DFT results

rock-salt hafnium mononitride (Fm-3m) by PET-OMAD-S (machine-learned potential) -> compression modulus 264 GPa [experimental value: bulk modulus = 306 GPa (rock salt, from single-crystal elastic constants)]
zirconium tantalum molybdenum silicide (ZrTaMoSi6) (P2) by PET-OMAD-S (machine-learned potential) -> compression modulus 164 GPa
Pt-Zn-Al compound Pt3Zn2Al (P4/mmm) by PET-OMat-S (machine-learned potential) -> compression modulus 171 GPa
MoSn3S7Te (R3m) by SevenNet-0 (machine-learned potential) -> compression modulus 29 GPa
hafnium niobium nitride (HfNbN2) (P-3m1) by SevenNet-0 (machine-learned potential) -> compression modulus 298 GPa
tin lead silicide (SnPbSi6) (R3m) by LDA -> compression modulus 77 GPa
In2AlN3 (I-4m2) by MACE-MPA-0 (machine-learned potential) -> compression modulus 137 GPa
magnesium silicon nitride (P3m1), lattice parameters set to MgGeN2 values by PBEsol -> compression modulus 99 GPa [experimental value: unstrained MgSiN2 (Pna21): bulk modulus = 184 GPa (powder)]
HfNb2N3 (P2/m) by PET-OMat-S (machine-learned potential) -> compression modulus 267 GPa
cadmium mercury telluride (CdHgTe2) (P-4m2) by r2SCAN+D3(BJ) -> compression modulus 43 GPa
Fe-Co-Ni compound Fe3Co2Ni7 (Pmmm) by EAM (force field) -> compression modulus 160 GPa
MoSnTe4 (P2/m) by optB88-vdW -> compression modulus 33 GPa